orthorhombic dicobalt carbide (001) surface (space group Pnnm, orthorhombic), 4.2 Å thick layer; DFT (PBE); workfunction 5.06 eV
monoclinic PdSeS (001) surface (space group P21/c, monoclinic), 8.4 Å thick layer; DFT (PBEsol); workfunction 4.90 eV
hexagonal TiMoN2 (11-20) surface (space group P-6m2, hexagonal), 8.5 Å thick layer; DFT (PBEsol); workfunction 4.09 eV
cubic nickel antimonide sulfide (001) surface (space group P213, cubic), 11.7 Å thick layer; DFT (PBEsol); workfunction 4.69 eV
PtNiSi2 (space group Pmc21), (010) surface, 11.5 Å film; DFT (PBE); workfunction 4.71 eV
CoPdNi (space group P3m1), (11-20) surface, 3.9 Å film; RPBE; workfunction 4.15 eV
bcc indium metal (111) surface, 8.8 Å thick layer; r2SCAN+SOC; workfunction 4.02 eV [experimental value: In (I4/mmm): work function = 4.09 eV (polycrystal, photoelectric effect)]
B19 MoIr (space group Pmma), (100) surface, 13.4 Å film; r2SCAN+rVV10; workfunction 4.89 eV
hexagonal RhCu (11-20) surface (space group P-6m2, hexagonal), 4.0 Å thick layer; DFT (PBE); workfunction 4.45 eV
tetragonal WMoN (110) surface (space group I41md, tetragonal), 7.5 Å thick layer; r2SCAN meta-GGA; workfunction 4.25 eV
Na3Bi, (110) film, about 13 Å thick, with Au for the outermost Na; PBEsol+D3(BJ)-ATM; workfunction 3.86 eV
Be3ZnO4, (010) film, about 10 Å thick (on the ordered crystal's own axes), with S for the outermost O; DFT (PBEsol); workfunction 4.83 eV
tetragonal YTiGe (100) surface (space group P4/nmm, tetragonal), 8.0 Å thick layer; r2SCAN meta-GGA; workfunction 3.58 eV
hexagonal carborundum (10-10) surface (space group P63/mmc, hexagonal), 12.4 Å thick layer; SCAN; workfunction 6.07 eV [experimental value: SiC (phase not stated): work function = 3.5 eV (thermionic emission)]
tetragonal IrRhAl2 (110) surface (space group P4/mmm, tetragonal), 6.3 Å thick layer; optB88-vdW; workfunction 5.19 eV
Ag2CuSn (space group Pmn21), (100) surface, 6.9 Å film; DFT (PBEsol); workfunction 4.56 eV
Fe2CoNi (space group Cm), (010) surface, 7.5 Å film; DFT-LDA; workfunction 4.18 eV
monoclinic ordered W0.6Mo0.4 (001) surface (space group C2/m, monoclinic), 5.0 Å thick layer; r2SCAN meta-GGA; workfunction 3.80 eV
α-elemental chromium (111) surface, 6.5 Å thick layer; r2SCAN+rVV10; workfunction 4.36 eV [experimental value: Cr (Im-3m): work function = 4.5 eV]
body-centered cubic elemental potassium (001) surface, 7.8 Å thick layer; DFT (PBEsol); workfunction 2.14 eV [experimental value: K (Im-3m): work function = 2.25 eV (mean of literature values)]
PdAs2 (space group Pa-3), (001) surface, 9.0 Å film; r2SCAN meta-GGA; workfunction 5.09 eV
yttrium diboride, slab cut parallel to the (11-20) plane, ca. 10 Å thick; DFT-LDA; workfunction 2.83 eV
monoclinic Au5CuSn6 (100) surface (space group C2/m, monoclinic), 19.8 Å thick layer; r2SCAN meta-GGA; workfunction 4.67 eV
monoclinic ordered Ge0.5Si0.5O2 (100) surface (space group C2/m, monoclinic), 4.4 Å thick layer; DFT (PBEsol); workfunction 6.48 eV